DFT results

1. L12 TaRh<sub>3</sub>: DFT-PBE mean Fermi speed 5.085 10⁵ m/s, free-carrier plasma energy averaged over all directions 5.436 eV, direction-averaged ρλ 9.941 10⁻¹⁶ Ω m²
2. monoclinic Cd<sub>2</sub>Mn<sub>2</sub>SeTe<sub>3</sub> (space group Cm, No. 8), under biaxial strain of +4.5% in the (001) plane: DFT-PBEsol unit-cell parameter a 15.21 angstrom, length of lattice vector b 4.641 angstrom, unit-cell edge length c 7.317 angstrom, ρ 5.280 g cm⁻³, ⟨d<sub>NN</sub>⟩ 2.658 angstrom, shortest center-to-vertex distance in the Cd coordination polyhedron 2.670 angstrom
3. antiperovskite Ca3SnO (space group Pm-3m): DFT-HSE06 computed minimum vertical band gap 0.244 eV
4. rock-salt SrSe: HSE06@PBE computed minimum vertical band gap 3.792 eV; vs experiment: smallest direct gap 4.47 eV (NaCl type, single crystal, 2 K, direct gap at X point)
5. rhombohedral Hf<sub>2</sub>Zr<sub>3</sub>O<sub>10</sub> (space group R-3m, No. 166), P = 2 GPa: DFT-PBEsol unit-cell parameter a 3.561 angstrom, unit-cell edge length c 43.61 angstrom, ρ 8.225 g cm⁻³, ⟨d<sub>NN</sub>⟩ 2.172 angstrom
6. orthorhombic HgZnSTe (space group Pmm2, No. 25), under biaxial strain of +1.6% in the (001) plane: Stillinger-Weber (force field) (remark: without LO-TO splitting) top zone-centre optical mode 412 cm⁻¹
7. SnSi2 (space group P-3m1): GFN1-xTB (tight binding) volume per atom 24.9 A^3/atom
8. hexagonal PbSrPt<sub>2</sub>O<sub>6</sub> (space group P-6m2, No. 187): DFT-PBEsol volume per atom 14.0 A^3/atom
9. HfTiS<sub>6</sub>, two-dimensional (2D) nanosheet: rSCAN (remark: doubtful) ionization energy 6.10 eV
10. hexagonal Ti<sub>6</sub>ZnSn (space group P-6m2, No. 187): DFT-PBEsol (remark: doubtful) elastic tensor component C<sub>44</sub> 47.86 GPa, ν<sub>VRH</sub> 0.318, longitudinal wave velocity of the polycrystalline aggregate 5.681 km/s, transverse acoustic velocity v<sub>T</sub> in polycrystalline form 2.934 km/s, θ<sub>D</sub> from elastic constants 383.9 K
11. zinc-blende SiGe (space group F-43m, No. 216), under biaxial strain of +1.2% in the (110) plane: DFT (LDA) (remark: without LO-TO splitting) top zone-centre optical mode 412 cm⁻¹; vs experiment: Si0.5Ge0.5 (diamond-type random alloy, Fd-3m): highest zone-centre phonon 490 cm⁻¹ (film, 300 K, Raman scattering)
12. Hf2SiN4 (space group I-42d), on the lattice of Ge2SiN4: DFT-PBE ⟨d<sub>NN</sub>⟩ 1.819 angstrom, average of the 4 shortest interatomic distances from the Hf site 2.063 angstrom